[DD-r2SCANH] orthorhombic O6 V2 Zn1 (space group No. 38): computed smallest direct gap = 4.523 eV; vs observed: O6 V2 Zn1 (C2/m): smallest direct gap = 2.6 eV (powder, diffuse reflectance)
[GGA-PBEsol] Pt3AuZn4 (space group P4/mmm) (remark: without LO-TO splitting): top optical phonon = 217 cm-1
[mBJ] cubic Ag1 Cs2 F6 Rh1 (space group No. 225): mean electron mass = 1.61 m_e
[EAM (force field)] cubic Al1 Cu1 Mo1 Ni1 (space group No. 216): bulk modulus = 115 GPa
[SevenNet-l3i5 (machine-learned potential)] tetragonal Al3 Ba1 Mg1 (space group No. 119), +2% uniaxial strain along [100]: lowest optical phonon at the zone centre (negative if imaginary) = 82.93 cm⁻¹
[Tersoff (force field)] monoclinic ordered Si0.5Ge0.5 (space group No. 4), -1% uniaxial strain along [100]: energy relative to the unstrained cell = 0.528 meV/atom, uniaxial stress, positive in tension = -0.851 GPa
[r²SCAN] rhombohedral La1 P1 Se1 Sr1 (space group No. 160), -0.8% biaxial strain in the (0001) plane: lowest optical phonon at the zone centre (negative if imaginary) = 95.02 cm⁻¹, mean electronic relative permittivity = 7.341, long-wavelength refractive index (mean over directions) = 2.709
[HSE] orthorhombic Bi2 S2 Se1 (space group No. 71): computed band gap = 1.3 eV
[r2SCAN+SOC] orthorhombic Al1 Si1 Ti1 (space group No. 63): density of states within about 0.2 eV of the Fermi level = 0.394 states/eV per atom
[r2SCAN+rVV10] hexagonal In1 Ni1 Ti1 (space group No. 194): volume = 15 Å³/atom
[MACE-MPA-0+D3(BJ) (machine-learned potential)] rhombohedral ordered HgSe0.4Te0.6 (space group No. 160): shear modulus (Hill average) = 12.28 GPa, Young's modulus (Hill average) = 33.43 GPa, elastic constant C11 = 63.67 GPa, elastic constant C12 = 33.16 GPa, elastic constant C13 = 26.50 GPa, elastic constant C33 = 62.14 GPa
[GGA-PBEsol] triclinic Br1 I5 Li1 Na2 Y1 (space group No. 1): static permittivity = 7
[GGA-PBEsol] rhombohedral B2 Ga3 P5 (space group No. 160): transverse speed of sound in a polycrystal = 4.231 km/s, elastic Debye temperature = 547.6 K
[DFT-LDA] tetragonal Al1 Br4 Cu1 (space group No. 82): shear modulus (Hill average) = 10.47 GPa, Young's modulus (Hill average) = 26.16 GPa, elastic constant C11 = 25.22 GPa, elastic constant C12 = 8.65 GPa, elastic constant C13 = 15.57 GPa
[BLYP] Ga3AlPN3 (space group Pm), -0.8% uniaxial strain along [100] (remark: doubtful: the gap is so narrow that the bands may be crossed or inverted): computed band gap = 0.1 eV
[vdW-DF-cx] monoclinic Cl2 Pt1 S2 (space group No. 12), +0.8% uniaxial strain along [010]: volume = 21 Å³/atom